{"formula": "ilmenite NbLiO3", "case": "-1% biaxial strain in the (11-20) plane", "xc": "DFT-PBEsol", "volume [Å³/atom]": 11, "expt.": "unstrained NbLiO3 (R-3): volume = 11.26 Å³/atom (diffraction)"}